{"formula": "KBiS2", "sg": "R-3m", "xc": "DFT-HSE06", "computed minimum direct band gap [eV]": 2.46, "computed electronic band gap E_g with SOC included [eV]": 1.55, "experimental value": "optical gap = 1.55 eV (at room temperature, by diffuse reflectance, on a powder); KBiS2 (alloy, Fm-3m): band gap = 1.23 eV (diffuse reflectance)"}
{"formula": "SrCa3Al16O28", "sg": "P2", "xc": "DFT-r2SCAN", "formation energy from the elements [eV per atom]": -3.31}
{"formula": "SnAl2O4", "sg": "Ama2, no. 40", "case": "temperature: 300, mass of: Sn, mass: 207.2", "xc": "Boltzmann equation in PET-MAD, on a structure that the potential relaxed and DFT didn't, with Sn's mass set to 207.2", "direction-averaged lattice thermal conductivity κ_lat at 300 K from the phonon BTE with a machine learning potential and one element's atomic mass altered [W m⁻¹ K⁻¹]": 4.79, "phonon thermal conductivity κ_ph in the best heat-conducting direction at 300 K with the mass of one atomic species altered (Boltzmann transport, machine learning interatomic potential) [W m⁻¹ K⁻¹]": 5.32, "lowest directional κ_L at 300 K from the phonon Boltzmann transport equation using a machine-learning interatomic potential, with one element's mass modified [W m⁻¹ K⁻¹]": 4.09, "κ_lat anisotropy (max/min) at 300 K from the phonon BTE using an ML potential, with mass substitution on one element": 1.30, "average isotopically pure lattice thermal conductivity at 300 K (BTE, machine-learning potential, atomic mass of one element changed) [W m⁻¹ K⁻¹]": 4.86, "mean relative phonon linewidth at 300 K (BTE, machine-learning potential, one element's mass changed) [%]": 1.55}
{"formula": "ScZrTc4", "sg": "P63mc", "xc": "DFT-r2SCAN", "shear elastic modulus [GPa]": 38, "Young modulus [GPa]": 108}
{"formula": "PdSiSe", "sg": "P213, no. 198", "xc": "r2SCAN+rVV10", "atomic volume [Å^3/atom]": 17.6}
{"formula": "Ca2Mg2Zn15", "sg": "R-3m", "case": "(10-11) surface", "xc": "DFT-r2SCAN", "surface energy γ [J/m^2]": 1.02}
{"formula": "zincblende MgSe", "case": "temperature: 300, mass of: Mg, mass: 79.0", "xc": "Boltzmann equation in r2SCAN, with Mg's mass set to 79", "coherence fraction κ_C/(κ_P + κ_C) at 300 K from r2SCAN BTE calculations with one element's mass modified [%]": 0.84, "four-phonon contribution to the total scattering rate of heat-carrying phonons at 300 K with one element's mass modified (BTE, r2SCAN) [%]": 13.5, "mean free path above which phonons carry half of the heat at 300 K (Boltzmann transport equation, r²SCAN, altered mass for one element) [nm]": 60.8, "a-axis lattice thermal conductivity κ_lat at 300 K with mass substitution on one element (r2SCAN, phonon BTE) [W m⁻¹ K⁻¹]": 16.58, "b-axis lattice thermal conductivity at 300 K (BTE, r2SCAN) with the atomic mass of one element changed [W m⁻¹ K⁻¹]": 16.58, "phonon thermal conductivity in the c direction at 300 K from the BTE with r2SCAN force constants and one element assigned a different mass [W m⁻¹ K⁻¹]": 16.58}
{"formula": "TaNb2VIr4Ge4", "sg": "Pmm2", "xc": "r2SCAN with the gap of HSE06, with independent particles", "film extinction coefficient at 365 nm": 2.45, "optical constant n of the film at a wavelength of 365 nm": 4.05}
{"formula": "ordered CdSe0.25S0.75(110)", "sg": "P-43m, no. 215", "xc": "DFT-r2SCAN", "surface energy γ [J/m^2]": 0.43}
{"formula": "Ge3Sb4", "sg": "R-3m, no. 166", "xc": "r2SCAN, from the Fermi surface", "⟨ω_p⟩ (r2SCAN) [eV]": 5.95}
{"formula": "Sr2CsI5", "sg": "P21/c, no. 14", "xc": "DFT-r2SCAN", "largest eigenvalue of κ_lat (r2SCAN, phonon BTE, T = 300 K) [W m⁻¹ K⁻¹]": 0.33}
{"formula": "Bi2O5Te(100)", "sg": "Aem2, no. 39", "xc": "r2SCAN+rVV10", "ionization energy [eV]": 5.69}